DFT results

- GeHf₂O₆ (C222), +1.5% (100) biaxial strain: DFT (PBEsol) energy relative to the unstrained structure 2.472 meV per atom, half-trace of the in-plane stress tensor (compression negative) 1.231 GPa
- InTlAsBr (Fmmm), +2% (100) biaxial strain: rVV10 Fermi-level density of states 0.183 states/eV per atom
- SnMnCu₂ (Cmcm), -2.25% (100) biaxial strain: DFT (LDA) net magnetic moment μ 0.9 μB/atom [expt.: unstrained SnMnCu2 (Fm-3m): saturation moment per atom 1.02 μB]
- YAlN2 (P3m1): DFT (PBE) computed band gap 1.7 eV
- Mg₃BeS₃Se (R3m): RPBE volume per atom 23 A^3/atom
- CaAs2O6 (P-31m): DFT (r2SCAN) arithmetic mean of the Voigt and Reuss shear moduli 74.90 GPa, Young's modulus E in the Hill approximation 189.6 GPa, elastic stiffness constant C11 332.7 GPa, elastic stiffness constant C12 127.1 GPa, elastic stiffness constant C13 59.61 GPa
- ordered Ge₀.₅Si₀.₅O₂ (Cmmm), +1% uniaxial deformation along [100]: GW (G₀W₀@PBE) computed smallest valence-to-conduction band gap at the same k-point 5.469 eV
- Zn4S3Se (P3m1): SCAN (remark: doubtful: the cell isn't fully relaxed) formation energy from the elements -0.9 eV/atom
- Mn2AgO4 (Fd-3m): DFT (r2SCAN) net magnetic moment μ 1.0 μB/atom
- K2WF4Cl2 (P4/mmm): DFT (PBE) formation energy from the elements -1.8 eV/atom
- perovskite CdCsF₃, -2% (001) biaxial strain: SevenNet-0 (machine-learned potential) (remark: without LO-TO splitting) maximum zone-center phonon frequency (no LO-TO splitting) 373 cm-1
- SrAl2SnO6 (R32): PBE0 computed smallest valence-to-conduction band gap at the same k-point 2.848 eV
- NiCo₃Si₈ (Pmmm), ε_biax = +3% in the (001) plane, all other strains zero: DFT (PBEsol) mean nearest-neighbour distance 2.331 Å, shortest Ni nearest-neighbour distance 2.372 Å, largest Ni–ligand distance in the first coordination shell 2.375 Å
- InPd (P6̄m2): DFT (r2SCAN) volume per atom 18 A^3/atom
- AlIn₂ScN₄ (Cm): SevenNet-l3i5 (machine-learned potential) formation energy from the elements -0.7 eV/atom
- LuTeF (R3̄m): WC elastic stiffness constant C11 107.3 GPa, elastic stiffness constant C12 46.01 GPa, elastic stiffness constant C13 30.96 GPa, elastic stiffness constant C33 165.7 GPa
- TlInCo₄ (P6̄m2), at 2 GPa: DFT (LDA) electronic DOS in a window of about ±0.2 eV centered on the Fermi energy 1.791 states/eV per atom, spin polarization P close to the Fermi level -66.62 %, largest single-site spin moment (m_max) 1.274 Bohr magnetons
- HfSi5N8 (Pm): PET-OMAD-S+D3(BJ) (machine-learned potential) lowest zone-center optical phonon frequency (negative if imaginary) 48.87 cm-1
- K2ZrO3 (Pnma), +6.75% shear strain between [001] and [010]: hybrid DFT (HSE06) computed band gap 5.2 eV
- SnPb₃Te₄ (P4/mmm): DFT (PBE) effective mass of electrons 0.13 m0
- h-BN (P63/mmc), -4.5% biaxial strain in the (0001) plane: DFT (LDA) effective mass of electrons 0.51 m0
- ScGe2SbS5 (P3m1): rVV10 computed band gap 0.8 eV
- Mg₄S₂SeTe (P3m1), -1.5% (0001) biaxial strain: DFT (PBE) lowest zone-center optical phonon frequency (negative if imaginary) 35.09 cm-1
- Si-I: GW (G₀W₀@LDA) computed smallest valence-to-conduction band gap at the same k-point 3.179 eV [expt.: smallest direct gap 3.4 eV (298 K, at Γ)]
- NbScCa₂O₆ (P4/mmm): DFT (r2SCAN) (remark: doubtful) effective mass of electrons 0.45 m0
- Ni₃La (R3̄m), -1% (0001) biaxial strain: DFT (PBEsol) volume per atom 14 A^3/atom [expt.: unstrained Ni3La (R-3m): volume 15.56 Å³/atom (diffraction)]
- PtTa₄C₄Sn (P3m1): DFT (r2SCAN) electronic DOS in a window of about ±0.2 eV centered on the Fermi energy 0.555 states/eV per atom
- BiSrO₂I (Cmcm): PBE0@PBE computed band gap 4.5 eV
- Zn₂MgS₃ (Cc): DFT (LDA) unit cell dimension a 6.611 Å, length of lattice vector b 11.49 Å, c 6.599 Å, crystal density 3.528 g/cm3, mean nearest-neighbour distance 2.317 Å, interaxial angle β in the conventional cell 109.3 degrees
- NiBa₂Si₂O₇ (P2₁2₁2): PBE+U volume per atom 16 A^3/atom
- Mo₅As₄ (I4/m): SCAN (remark: doubtful: it includes the strain energy of another functional's geometry) formation energy from the elements -0.3 eV/atom
- PbSnO₂ (Cmc2₁): rev-vdW-DF2 volume per atom 18 A^3/atom